{"compound": "α-alane (AlH3)", "system": "-2.25% biaxial strain in the (10-10) plane", "expt.": "unstrained AlH3 (R-3c): optical gap = 3.72 eV (powder, UV-vis diffuse reflectance absorption edge)", "method": "GW (G0W0 from PBE)", "calculated E_gap [eV]": 4.80}
{"compound": "Al6Cu5Ag", "space_group": "Pmmm", "method": "PBEsol", "calculated E_gap [eV]": 0.00}
{"compound": "AlB5N6", "space_group": "P-6m2", "method": "HSE06", "calculated E_gap [eV]": 4.02}
{"compound": "LiSb3S8", "space_group": "P21/c", "system": "at 3 GPa", "method": "HSE06@PBE", "calculated E_gap [eV]": 0.90}
{"compound": "Al8P7As", "space_group": "Pmm2", "system": "+1% uniaxial strain along [010]", "method": "PBE0@PBE", "calculated E_gap [eV]": 2.84}
{"compound": "ZrWO4", "space_group": "P2/c", "method": "PBEsol", "calculated E_gap [eV]": 0.00}
{"compound": "Na5H7Se4O18", "space_group": "P-1", "system": "+1.2% biaxial strain in the (010) plane", "method": "HSE06@PBE", "calculated E_gap [eV]": 5.64}
{"compound": "CoNi2Fe", "space_group": "I-4m2", "method": "MS2", "calculated E_gap [eV]": 0.00}
{"compound": "SnSi2CO8", "space_group": "C2", "method": "LDA", "calculated E_gap [eV]": 3.03}
{"compound": "GeSe", "system": "sheet", "method": "PBE", "calculated E_gap [eV]": 1.11}
{"compound": "NaRbSn2I6", "space_group": "P4/mmm", "method": "HSE06", "calculated E_gap [eV]": 0.95}
{"compound": "ordered MoSe1.5Te0.5", "space_group": "P3m1", "system": "-0.5% uniaxial strain along [11-20]", "expt.": "MoSe1.5Te0.5 (alloy, P63/mmc): optical gap = 1.42 eV (1 layer, photoluminescence peak)", "method": "vdW-DF-C09", "calculated E_gap [eV]": 0.60}